* L12 Fe3Ga, (001)-plane biaxial strain: +1.5%: MACE-MPA-0 (machine-learned potential) cell volume per atom 12.3 Å³ per atom [expt.: unstrained Fe3Ga (Pm-3m): volume 12.45 Å³/atom (diffraction)]
* MgSeO4 (Cmcm): GGA-PBEsol cell volume per atom 12.2 Å³ per atom
* rhombohedral Cd2SSe (R-3m): GGA-PBE cell volume per atom 22.1 Å³ per atom
* cubic SrHfO3 (Pm-3m), -1.6% uniaxial strain along [110]: SevenNet-0 (machine-learned potential) cell volume per atom 14.1 Å³ per atom
* monoclinic ReMoO5 (Cc), at a pressure of 4 GPa: GGA-PBE cell volume per atom 11.5 Å³ per atom
* Mn2AuAl (Pmmm), +0.75% biaxial strain in the (001) plane: PET-OMat-S (machine-learned potential) cell volume per atom 15.0 Å³ per atom
* rock-salt BN: GFN1-xTB (tight binding) cell volume per atom 5.5 Å³ per atom [expt.: BN (F-43m): volume 5.91 Å³/atom (diffraction)]
* orthorhombic LiMnO2, (010)-plane biaxial strain: +1.5%: GGA-PBEsol cell volume per atom 9.1 Å³ per atom [expt.: unstrained LiMnO2 (Pmmn): volume 9.23 Å³/atom (diffraction)]